First-principles data

When NaBiS2 (R-3m) is calculated with DFT (PBEsol), the atomic volume is 23.4 Å³ per atom. When IrRu$_{3}$Rh$_{6}$Ni$_{2}$Al$_{12}$ (No. 42) is calculated with SevenNet-l3i5 (machine-learned potential), the atomic volume is 13.3 Å³ per atom. When CdHgZn$_{2}$Se$_{2}$S$_{2}$ (No. 6) is calculated with MACE-MPA-0+D3(BJ) (machine-learned potential), the atomic volume is 24.1 Å³ per atom. When CdHg3I3Br5 (Pmm2) is calculated with DFT-LDA, the atomic volume is 33.3 Å³ per atom. We ran DFT (r2SCAN) on BaSrTi2O6 (P4/mmm) and found that its atomic volume is 12.4 Å³ per atom. We ran PBE+D3(BJ) on HfSSe (No. 156) and found that its atomic volume is 22.9 Å³ per atom. We ran PET-MAD-S 1.6 (machine-learned potential) on In5NAs4 (R3m) and found that its atomic volume is 25.6 Å³ per atom. When YScAlInN$_{4}$ (No. 25) is calculated with DFT (PBE), the atomic volume is 12.2 Å³ per atom. Experiment gives LaC2 (I4/mmm) a volume of 16.95 Å³/atom (diffraction). When CaC2-type lanthanum carbide is calculated with DFT (r2SCAN), the atomic volume is 17.1 Å³ per atom. When PbAs$_{2}$O$_{6}$ (No. 162) is calculated with DFT (PBEsol), the atomic volume is 12.8 Å³ per atom. Experimentally, KO3Br (R3m) has a volume of 16.95 Å³/atom (diffraction). When KO$_{3}$Br (No. 160) is calculated with PET-OMat-S (machine-learned potential), the atomic volume is 18.9 Å³ per atom. We ran DFT (PBEsol) on Na2Li (Cmcm) and found that its atomic volume is 30.9 Å³ per atom.